Computed values

revPBE run on Li4AsH [I4_1/a], uniaxially strained by -2.25% along [001], zero transverse strain finished: calculated bandgap energy = 0.95 eV
PBE+U run on TaNbO5 [P2/m] finished: calculated bandgap energy = 1.64 eV
rev-vdW-DF2 run on GeScSb3Te7 [P3m1] finished: calculated bandgap energy = 0.40 eV
DFT (LDA) run on SnSSe [P3m1], P3m1-ordered, unlike-pair fraction 10% finished: calculated bandgap energy = 0.45 eV [lab value: SnSSe (alloy, P-3m1): band gap 1.59 eV (nanostructure, diffuse reflectance)]
r²SCAN+rVV10 run on TiIr2PtSi4 [Pm] finished: calculated bandgap energy = 0.00 eV
DFT (PBE) run on SbTaO4 [Cmmm] finished: calculated bandgap energy = 0.98 eV [lab value: SbTaO4 (Pna21): band gap 3.7 eV (powder, diffuse reflectance)]
DFT (PBE) run on wurtzite ZnSe [P6_3mc] finished: calculated bandgap energy = 1.21 eV [lab value: band gap 2.8 eV (wurtzite, 300 K, direct)]
hybrid DFT (HSE06) run on chalcopyrite CuGaSe2 [I-42d], at 4 GPa finished: calculated bandgap energy = 1.53 eV [lab value: CuGaSe2 (chalcopyrite, I-42d) at ambient pressure: band gap 1.7 eV (direct)]
LAK run on TiPtSiGe [Pmc21], +4.5% biaxial strain in the (001) plane finished: calculated bandgap energy = 0.00 eV
DFT (LDA) run on Ta2Nb2ZrWN6 [P-6] finished: calculated bandgap energy = 0.00 eV
DFT (PBEsol) run on Mo2MnFe [P4/mmm] finished: calculated bandgap energy = 0.00 eV
hybrid DFT (HSE06) run on Ga2BAs3 [P3m1] finished: calculated bandgap energy = 0.60 eV
DFT (PBEsol) run on Hf3WO8 [Pmmm], +3% equibiaxial strain in (001) finished: calculated bandgap energy = 0.00 eV
PBE+D3(BJ) run on ordered Hf0.5Zr0.5S2 [C2/m], +1% equibiaxial strain in (100) finished: calculated bandgap energy = 0.78 eV
hybrid DFT (HSE06) run on In2AlAs2P [P3m1], under 3 GPa pressure finished: calculated bandgap energy = 1.51 eV
DFT (PBEsol) run on Fe2PtNi9 [P4/mmm], +3% biaxial strain in the (001) plane finished: calculated bandgap energy = 0.00 eV
HSE06@PBE run on Ge2N2O [Cmc2_1], -1.6% equibiaxial strain in (001) finished: calculated bandgap energy = 4.40 eV
DFT (r2SCAN) run on Mn3Ni3SbP2 [P-6], on the lattice of Mn3Ni3AsP2 finished: calculated bandgap energy = 0.00 eV
BLYP run on NiWO4 [P2/c], +3% uniaxial strain along [100], other dimensions held (remark: not the ground state) finished: calculated bandgap energy = 0.64 eV [lab value: unstrained NiWO4 (wolframite, P2/c): band gap 2.97 eV]
DFT (PBE) run on Cu2In2O5 [P6_3/mmc] finished: calculated bandgap energy = 0.00 eV
DFT (PBE) run on RbBSe3 [P21/c], -0.8% biaxial strain in the (100) plane finished: calculated bandgap energy = 1.56 eV
DFT (PBE) run on ordered Al0.625Ga0.375N [P-4], -1.2% equibiaxial strain in (100) finished: calculated bandgap energy = 3.06 eV
DFT (PBE) run on CdMnS2 [R-3m] finished: calculated bandgap energy = 0.26 eV [lab value: Mn0.5Cd0.5S (alloy): optical gap 2.24 eV (powder, direct-gap plot, (αhν)^2, diffuse reflectance Tauc plot)]
WC run on ZnGaPS [R3m], -1% equibiaxial strain in (0001) finished: calculated bandgap energy = 1.74 eV